Simulation summary

NbRuSi (P4/nmm, No. 129); hybrid DFT (HSE06); density of states within about 0.2 eV of the Fermi energy: 0.568 states/eV per atom; shear modulus (VRH average): 86.65 GPa; Hill-averaged Young's modulus: 228.0 GPa; C11: 256.2 GPa; C12: 139.1 GPa; C13: 185.2 GPa
Mo2AlRh (Cmmm, No. 65), using the Mo2IrRh cell parameters; DFT (r2SCAN); density of states within about 0.2 eV of the Fermi energy: 0.699 states/eV per atom; ⟨vF⟩: 3.898 10⁵ m/s; directionally averaged bare plasma frequency: 5.433 eV; orientationally averaged ρλ figure of merit: 9.256 10⁻¹⁶ Ω m²
ordered Zr0.5Ti0.5Mn2 (F-43m, No. 216); DFT-PBEsol; density of states within about 0.2 eV of the Fermi energy: 1.141 states/eV per atom; spin polarization P close to the Fermi level: 27.23 %; shear modulus (VRH average): 55.12 GPa; Hill-averaged Young's modulus: 152.1 GPa; C11: 275.3 GPa; C12: 178.1 GPa
BaCuAs (P63/mmc, No. 194); DFT (LDA); density of states within about 0.2 eV of the Fermi energy: 0.156 states/eV per atom
HfNb2N (P4/nmm, No. 129); DFT (LDA) (remark: doubtful: the average over energy may be far from the value at the Fermi level itself, and can even change the other way); density of states within about 0.2 eV of the Fermi energy: 0.813 states/eV per atom
PtNiGe (P4/nmm, No. 129); hybrid DFT (HSE06); density of states within about 0.2 eV of the Fermi energy: 0.103 states/eV per atom
ZrZnIn2 (P4/mmm, No. 123), at 1.5 gigapascals; DFT-PBEsol; density of states within about 0.2 eV of the Fermi energy: 0.253 states/eV per atom; ⟨vF⟩: 8.541 10⁵ m/s
Y2ScCu (P4mm, No. 99); HSEsol; density of states within about 0.2 eV of the Fermi energy: 0.947 states/eV per atom; ⟨vF⟩: 2.938 10⁵ m/s
TaPtSe3Te (Cm, No. 8), ε_biax = -3.6% in the (100) plane; HSE06+D3(BJ); density of states within about 0.2 eV of the Fermi energy: 0.429 states/eV per atom; strain energy Es: 27.94 meV atom⁻¹; mean biaxial stress (tension positive): -5.785 GPa
CoNiSn2 (P-3m1, No. 164); HSE03+SOC; density of states within about 0.2 eV of the Fermi energy: 0.462 states/eV per atom; ⟨vF⟩: 7.546 10⁵ m/s
Ti3Zn2Ge (P4/mmm, No. 123); DFT (LDA); density of states within about 0.2 eV of the Fermi energy: 0.896 states/eV per atom; largest local magnetic moment (spin contribution): 0.000 Bohr magnetons
HgPb2Sn2Te5 (Imm2, No. 44); DFT-PBEsol; density of states within about 0.2 eV of the Fermi energy: 0.270 states/eV per atom
ZnZr2N (R3m, No. 160), using the MgZr2N cell parameters; hybrid DFT (HSE06); density of states within about 0.2 eV of the Fermi energy: 0.468 states/eV per atom; ⟨vF⟩: 4.180 10⁵ m/s
HfSeTe (P3m1, No. 156), at 6 gigapascals; HSE06+D3(BJ); density of states within about 0.2 eV of the Fermi energy: 0.199 states/eV per atom
Pt4Sn (I4/m, No. 87); hybrid DFT (HSE06); density of states within about 0.2 eV of the Fermi energy: 0.466 states/eV per atom
Ca2CdSi (Fm-3m); DFT (r2SCAN); density of states within about 0.2 eV of the Fermi energy: 0.275 states/eV per atom; ⟨vF⟩: 4.634 10⁵ m/s; directionally averaged bare plasma frequency: 2.624 eV; orientationally averaged ρλ figure of merit: 36.75 10⁻¹⁶ Ω m²
Ni3In2Se2 (R-3m); vdW-DF-cx; density of states within about 0.2 eV of the Fermi energy: 0.558 states/eV per atom
Si5C3Ge2 (I-4m2); MGGAC; density of states within about 0.2 eV of the Fermi energy: 0.155 states/eV per atom
body-centered tetragonal indium; DFT-PBEsol; density of states within about 0.2 eV of the Fermi energy: 0.410 states/eV per atom; ⟨vF⟩: 16.08 10⁵ m/s; directionally averaged bare plasma frequency: 10.56 eV; Drude ħω_p (ab-plane component): 10.53 eV; c-axis unscreened plasma energy: 10.64 eV; orientationally averaged ρλ figure of merit: 7.201 10⁻¹⁶ Ω m²; vs experiment: plasma energy 10.9 eV (unrestricted Drude plus two-Lorentz fit)
Ta4ZnGeC2 (P-6m2, No. 187); DFT (LDA); density of states within about 0.2 eV of the Fermi energy: 0.409 states/eV per atom
FeNi2Te4 (C2/m, No. 12); PBEsol+SOC; density of states within about 0.2 eV of the Fermi energy: 0.826 states/eV per atom
Al2At3 (I41/amd, No. 141); hybrid DFT (HSE06) (remark: doubtful: the k-mesh, or the interpolation on it, may be too coarse); density of states within about 0.2 eV of the Fermi energy: 0.174 states/eV per atom
Y3IrZn2 (P4/mmm, No. 123); hybrid DFT (HSE06); density of states within about 0.2 eV of the Fermi energy: 0.544 states/eV per atom; C11: 77.79 GPa; C12: 97.42 GPa; C13: 59.49 GPa; C33: 97.01 GPa; C44: 49.97 GPa
half-Heusler MgPtSb; DFT-PBEsol; density of states within about 0.2 eV of the Fermi energy: 0.415 states/eV per atom; ⟨vF⟩: 8.022 10⁵ m/s
BePbSn2Te4 (P2/m, No. 10); DFT (r2SCAN); density of states within about 0.2 eV of the Fermi energy: 0.082 states/eV per atom
ordered W0.625Mo0.375 (Pm, No. 6); DFT-PBEsol; density of states within about 0.2 eV of the Fermi energy: 0.468 states/eV per atom; shear modulus (VRH average): 128.6 GPa; Hill-averaged Young's modulus: 337.7 GPa; Poisson's ratio (Hill): 0.313; vL (polycrystal): 5.461 km s⁻¹; S-wave velocity of the polycrystalline material: 2.849 km s⁻¹
Ge3Pb3C2 (R3m, No. 160); hybrid DFT (HSE06); density of states within about 0.2 eV of the Fermi energy: 0.190 states/eV per atom
Pb2IrRhN2 (Pmmm, No. 47); DFT (r2SCAN); density of states within about 0.2 eV of the Fermi energy: 0.342 states/eV per atom
BaIrRhO6 (P312, No. 149); LAK; density of states within about 0.2 eV of the Fermi energy: 0.376 states/eV per atom
molybdenum diphosphide (Cmc21, No. 36), under +6.75% shear between [001] and [010]; r²SCAN+D3(BJ)-ATM; density of states within about 0.2 eV of the Fermi energy: 0.165 states/eV per atom; strain energy Es: 33.15 meV atom⁻¹; τ_shear: 10.69 GPa
TaTiW8 (P-1); r²SCAN+SOC; density of states within about 0.2 eV of the Fermi energy: 0.445 states/eV per atom
dhcp palladium (P63/mmc, No. 194), uniaxial [11-20] strain of -1.6%; DFT (r2SCAN); density of states within about 0.2 eV of the Fermi energy: 2.039 states/eV per atom; ⟨vF⟩: 2.469 10⁵ m/s; strain energy Es: 1.221 meV atom⁻¹; uniaxial stress (tension positive): -2.002 GPa